In the lab, ZnGeAs2 (I-42d) shows a transverse speed of sound of 2.73 km/s and a Debye temperature of 263 K (from elastic constants).
Task: estimate the BEEF-vdW result for chalcopyrite zinc germanium arsenide [I4̄2d].
Answer: longitudinal sound speed c_l 4.55 km s⁻¹, v_T 2.69 km s⁻¹ and characteristic Debye temperature Θ 305 K

When HfRh3 (Pm-3m) is measured, the Debye temperature is 400 K (Cu3Au type, calorimetric, annealed 3 h at 1700 °C, low-temperature specific heat).
Q: What does PBEsol give for Cu3Au-type HfRh₃?
A: The longitudinal sound speed c_l is 5.52 km s⁻¹, the v_T is 3.06 km s⁻¹ and the characteristic Debye temperature Θ is 410 K.

Measurements on YAuGe (P63mc) find a Debye temperature of 289 K (calorimetric, T^3 term of the low-temperature specific heat).
Task: estimate the BEEF-vdW result for YAuGe [P63mc].
Answer: longitudinal sound speed c_l 3.94 km s⁻¹, v_T 2.15 km s⁻¹ and characteristic Debye temperature Θ 256 K

In the lab, Mn2SiO4 (Pnma) shows a longitudinal speed of sound of 6.988 km/s (olivine, single crystal, 298 K, Hill average of single-crystal constants, resonance), a transverse speed of sound of 3.636 km/s (olivine, single crystal, 298 K, Hill average of single-crystal constants, resonance) and a Debye temperature of 533 K (single crystal, from elastic constants, mean sound speed from measured single-crystal elastic constants).
Q: What does BEEF-vdW give for manganese orthosilicate olivine?
A: The longitudinal sound speed c_l is 6.42 km s⁻¹, the v_T is 3.22 km s⁻¹ and the characteristic Debye temperature Θ is 466 K.